SrGe2 (P-3m1): theory against experiment

### Lattice constant c
| source | value | notes |
|---|---|---|
| LAK | 5.293 Å | calculated |
| DFT (LDA) | 4.984 Å | calculated |
| PBE0 | 5.203 Å | calculated |
| DFT-PBEsol | 5.069 Å | calculated |
| DFT-HSE06 | 5.161 Å | calculated |
| rVV10 | 5.18 Å | calculated |
| r²SCAN+D3 | 5.122 Å | calculated |
| revPBE+D3 | 5.064 Å | calculated |
| DFT-r2SCAN | 5.166 Å | calculated |
| AM05 | 5.085 Å | calculated |
| r²SCAN-L | 5.17 Å | calculated |
| DFT-PBE | 5.176 Å | calculated |
| r²SCAN0 | 5.192 Å | calculated |
| revPBE | 5.244 Å | calculated |
| lab | 5.165 Å | experimental value quoted from Evers et al. |

### Lattice constant a
| source | value | notes |
|---|---|---|
| AM05 | 4.112 Å | calculated |
| revPBE | 4.201 Å | calculated |
| RPBE | 4.213 Å | calculated |
| rev-vdW-DF2 | 4.144 Å | calculated |
| DFT-PBE | 4.171 Å | calculated |
| DFT-r2SCAN | 4.124 Å | calculated |
| vdW-DF-cx | 4.118 Å | calculated |
| DFT (LDA) | 4.068 Å | calculated |
| optB86b-vdW | 4.136 Å | calculated |
| r²SCAN0 | 4.092 Å | calculated |
| rVV10 | 4.206 Å | calculated |
| DFT-PBEsol | 4.111 Å | calculated |
| LAK | 4.164 Å | calculated |
| DFT-HSE06 | 4.116 Å | calculated |
| lab | 4.104 Å | experimental value quoted from Evers et al. |

### Volume
| source | value | notes |
|---|---|---|
| MS2 | 25.07 Å³/atom | calculated |
| rVV10 | 26.45 Å³/atom | calculated |
| r²SCAN+D3(BJ) | 24.98 Å³/atom | calculated |
| PBE0 | 25.34 Å³/atom | calculated |
| LAK | 26.5 Å³/atom | calculated |
| DFT-PBEsol | 24.74 Å³/atom | calculated |
| DFT-r2SCAN | 25.37 Å³/atom | calculated |
| DFT-PBE | 26 Å³/atom | calculated |
| PET-OMat-S (machine-learned potential) | 26 Å³/atom | calculated |
| revPBE | 26.72 Å³/atom | calculated |
| DFT-HSE06 | 25.44 Å³/atom | calculated |
| optB86b-vdW | 25.21 Å³/atom | calculated |
| r²SCAN+D3 | 24.89 Å³/atom | calculated |
| DFT (LDA) | 23.81 Å³/atom | calculated |
| lab | 25.11 Å³/atom | diffraction |